Measurements on unstrained GeO2 (rutile, P42/mnm) find a highest zone-centre phonon of 870 cm⁻¹ (single crystal, nonpolarized backscattering Raman). We ran PBE on rutile GeO2 (P42/mnm) (+1% biaxial strain in the (100) plane) (remark: without LO-TO splitting) and found that its highest-frequency Γ mode without LO–TO splitting is 776 cm⁻¹.

We ran PBE on bismuth ruthenium aluminum oxide (Bi₂RuAlO₆) (R3̄) and found that its N(E) within ~0.2 eV of E_F is 0.434 states/eV per atom, its near-E_F spin polarization is -91.69 % and its largest local magnetic moment (spin contribution) is 0.563 Bohr magnetons.

When TiWCN (P3m1) (uniaxial [0001] strain of -3%) is calculated with HSE06, the net spin moment is 0.25 μB/atom.

We ran AM05 on In₂AlP₂As (P3m1) (-1.5% biaxial strain parallel to (0001)) and found that its electron band mass is 0.07 m0.

Experimentally, Li3PO4 (Pmn21) has a = 6.115, b = 5.239, c = 4.855 Å (diffraction, on the paper's own axes). Experimentally, unstrained Li3PO4 (lithiophosphate, Pmn21) has a density of 2.46 g/cm³ (measured specific gravity). We ran PBE on beta-Li3PO4 (Pmn21) (+0.8% uniaxial strain along [001]) and found that its lattice parameter a is 6.136 Å, its cell length b is 5.268 Å, its unit-cell edge length c is 4.937 Å, its density is 2.410 g/cm^3, its mean nearest-neighbour (NN) spacing is 1.707 Å and its minimum first-shell distance around Li is 1.938 Å.

We ran rev-vdW-DF2 on Mo2SSe2Te (P3m1) (+0.5% biaxial strain in the (0001) plane) and found that its out-of-plane strain ε_⊥ for the (0001) orientation is -0.224 %.

When intermetallic Ta₂WMo₂ (Fmmm) is calculated with EAM (force field), the atomic volume is 16.5 Å^3/atom.

We ran PBE+D3(BJ) on Hf2SSeTe2 (Cm) (-2% biaxial strain in the (100) plane) and found that its lattice parameter a is 26.50 Å, its cell length b is 3.687 Å, its unit-cell edge length c is 6.394 Å, its density is 7.877 g/cm^3, its mean nearest-neighbour (NN) spacing is 2.657 Å and its minimum first-shell distance around Hf is 2.508 Å.

We ran PBE on HfCrCN (R3m) (in the unit cell of HfWCN) and found that its N(E) within ~0.2 eV of E_F is 0.438 states/eV per atom, its avg. Fermi velocity v_F is 2.938 10⁵ m/s, its near-E_F spin polarization is 58.31 % and its largest local magnetic moment (spin contribution) is 2.401 Bohr magnetons.

We ran AM05 on ordered W₀.₅Mo₀.₅N (Imm2) (-1.6% biaxial strain parallel to (010)) and found that its computed bandgap energy is 0.00 eV.

When Pb₆SeTe₅ (P3̄m1) (uniaxial [112̄0] strain of -1%) is calculated with PBEsol, the electron band mass is 0.12 m0.

When tantalum molybdenum arsenide (TaMo₃As₄) (P6̄m2) is calculated with r2SCAN+rVV10 (remark: doubtful: it includes the strain energy of another functional's geometry), the E − E(Pmm2 ordering) is -14.12 meV per atom.

When MoVSTe₃ (P3m1) is calculated with LDA, the N(E) within ~0.2 eV of E_F is 0.584 states/eV per atom, the near-E_F spin polarization is -35.11 % and the largest local magnetic moment (spin contribution) is 0.569 Bohr magnetons.

When NiCO₃ (R3̄c) (without spin polarization) is calculated with r²SCAN, the total energy minus that of the run with ferromagnetic starting moments is 1558 meV per Ni atom.

When alpha-quartz SiO2 (P3121) (+3% biaxial strain in the (11-20) plane, other dimensions held) is calculated with non-SCC DFTB (tight binding), the E_strain is 5.373 meV per atom and the average in-plane normal stress (+ tensile, − compressive) is 2.450 GPa.

We ran PBEsol on intermetallic Li₂Ag₃ (I4/mmm) (+2.4% biaxial strain parallel to (001)) and found that its lattice parameter a is 3.288 Å, its unit-cell edge length c is 14.56 Å, its density is 7.116 g/cm^3, its mean nearest-neighbour (NN) spacing is 2.711 Å, its minimum first-shell distance around Li is 2.699 Å and its d_max from Li to its first coordination shell is 3.288 Å.

We ran r2SCAN+rVV10 on IrCo₃GeSi₃ (R3) (P = 6 GPa) and found that its computed bandgap energy is 0.00 eV.

When intermetallic Mn₂AuZn (P4/mmm) is calculated with MACE-MPA-0 (machine-learned potential), the elastic stiffness c11 is 107.9 GPa, the elastic stiffness c12 is 113.9 GPa, the elastic stiffness c13 is 100.5 GPa, the elastic stiffness c33 is 145.5 GPa, the elastic stiffness c44 is 75.98 GPa and the ω_max(Γ) of the simulation cell is 208.8 cm⁻¹.

We ran PBE on copper indium aluminum oxide (Cu₂InAlO₄) (P3̄m1) and found that its atomic volume is 12.2 Å^3/atom.

When zirconium niobium carbide (Zr₃Nb₃C₄) (P3m1) is calculated with optB88-vdW (remark: doubtful), the N(E) within ~0.2 eV of E_F is 0.598 states/eV per atom.

We ran CHGNet 0.3.0 (machine-learned potential) on La₂SO₆ (C2/c) (+0.8% biaxial strain parallel to (010)) and found that its E_strain is 0.657 meV per atom and its average in-plane normal stress (+ tensile, − compressive) is 0.951 GPa.

When intermetallic AuGaBi₂ (P4/mmm) is calculated with PBEsol, the E_form is 0.08 eV atom⁻¹.

We ran PBEsol on hafnium zirconium titanium oxide (HfZr₂TiO₈) (I4̄2m) (uniaxial [100] strain of -3%) and found that its atomic volume is 10.7 Å^3/atom.

We ran PET-MAD-S 1.6 (machine-learned potential) on titanium tungsten iridium silicide (Ti₄W₃IrSi₈) (Pm) (remark: doubtful: it relaxed to a cell whose proportions differ from the given one's by over 8%) and found that its lowest q = 0 optical phonon frequency ν_opt (minus sign if imaginary) is 69.64 cm⁻¹.